Computed values

hexagonal K₃Na₃Ge₄O(202̄1) surface (P6₃mc) by r2SCAN => γ_surf 0.30 J m⁻²
monoclinic ThHfO₄ (P2/c) by r2SCAN => low-frequency dielectric constant 19.5
tetragonal TiPt₈ (I4/mmm) by r2SCAN => net magnetic moment μ 0.00 μB per atom
TlBiTiO4 (P21/c) by r2SCAN => net magnetic moment μ 0.00 μB per atom
tetragonal Al₅SbAs₄ (I4̄), neutral vacancy on the aluminum sublattice (VAl), Al-rich by r2SCAN+rVV10 => formation enthalpy 4.11 eV
YInSe2 (R-3m) by DD-r2SCANH with spin-orbit coupling => DD-r²SCANH direct–fundamental gap difference Eg,dir − Eg 0.98 eV
orthorhombic CuInTeS (I2₁2₁2₁) by r2SCAN+rVV10 => calculated VBM–CBM gap 0.21 eV
orthorhombic LiZn₂Be₂AlS₆ (Pna2₁) by HSE06 => calculated VBM–CBM gap 4.69 eV
orthorhombic Y₂BiTaO₇ (C222₁) by PBEsol => calculated minimum direct energy gap 2.96 eV
CO2 (Cmce) by r2SCAN+rVV10 => calculated density 1.81 g/cm^3, energy relative to the most stable decomposition products 9 meV per atom, cohesive energy 5.84 eV per atom; vs experiment: CO2 (solid, Pa-3): density = 1.53 g/cm³
triclinic Tl₃Ta₂₄S₁₆ (P1̄) by r2SCAN => bulk modulus 77 GPa
rhombohedral Y₆MoO₁₂ (R3̄) by HSE06 => calculated minimum direct energy gap 3.91 eV, calculated density 5.36 g/cm^3, energy relative to the most stable decomposition products 5 meV per atom
monoclinic K₄CaSi₂S₆ (C2) by derived from HSE06, and from the study of self-trapping (r2SCAN, with the carrier's self-interaction removed), with any spin-orbit correction => calculated separation of the self-trapped hole level from the CBM (any SOC correction included in the gap) 2.99 eV
hexagonal Au₂In₂Sn (P6₃/mmc) by r2SCAN => calculated density 10.54 g/cm^3, energy relative to the most stable decomposition products 11 meV per atom, cohesive energy 3.21 eV per atom, total density of states (TDOS) at EF 0.35 per eV per atom
alpha-PdBi₂ (C2/m) by r2SCAN => bulk modulus 58 GPa
monoclinic PbSe₂O₅ (P2₁/c) by HSE06 => calculated VBM–CBM gap 4.41 eV
monoclinic SiSBr₂(100) surface (C2/c) by r2SCAN => E_vac − E_VBM 6.56 eV
orthorhombic CaY₃MgInSe₈(111) surface (Pmn2₁) by r2SCAN+rVV10 => γ_surf 0.67 J m⁻²
rhombohedral Mg₂NCl(0001) surface (R3̄m) by r2SCAN => E_vac − E_VBM 5.84 eV
Cd6ZnSb2Te4 (C2), (016) surface by r2SCAN+rVV10 => γ_surf 0.40 J m⁻²
cubic Ti₄Ta₅W₄Al₃(210) surface (Fm3̄m) by PBEsol => γ_surf 2.66 J m⁻²
triclinic Cu₂₁Mn₃Si₃O₁₂(PO₄)₅ (P1) by r2SCAN => calculated density 5.08 g/cm^3, energy relative to the most stable decomposition products 138 meV per atom
Er8AgAl7O24 (P-1), no spin by r2SCAN0 (remark: 4f levels left out) => calculated VBM–CBM gap 2.77 eV
Ca2B2S5 (C2/c) by HSE06 => heat of formation -1.27 eV per atom
monoclinic Fe₂Cr₄O₁₅(201) surface (C2) by r2SCAN+U+rVV10 => ionization energy (IE) calculated with a semilocal XC functional 8.69 eV, E_vac − E_CBM (semilocal DFT) 6.76 eV
Pd4PtCu4Zn (R3m), (11-20) surface by r2SCAN (remark: on (11−20), next to Pd) => r2SCAN H₂* dissociation barrier 0.16 eV, transition-state energy ETS for dissociative adsorption of H₂ (r²SCAN) -0.18 eV
ThCr2Si2-type BaRu₂As₂(001) surface, slab: large by RPBE => DFT-RPBE adsorption energy E_ads of C 2.83 eV, DFT-RPBE adsorption energy E_ads of O -0.24 eV, carbon adsorption energy minus oxygen adsorption energy calculated with the RPBE functional 3.07 eV
Rb2Ir3Pt7Si5 (C2) by PBEsol => net magnetic moment μ 0.00 μB per atom
monoclinic Y₂ScIrS₆ (P2₁/c) by r2SCAN => bulk modulus 96 GPa
tetragonal BaSrCuGaO₃Se (P4/nmm) by HSE06+D3 => calculated VBM–CBM gap 1.69 eV
lacunar spinel GaV4Se8 (F-43m) by r2SCAN => largest atomic magnetic moment 1.28 μB, magnetisation μ0M 0.22 T, Fermi-level spin polarization magnitude 76 %, min(E_non-FM) − EFM 11 meV per magnetic atom; vs experiment: GaV4Se8 (rhombohedral lacunar spinel, R3m): saturation moment per atom = 0.06462 μB (single crystal, in a saturating field, SQUID magnetometry)
hexagonal CsBC₇ (P6₃/mmc) by PBEsol => average volume per atom 14.5 Å³ per atom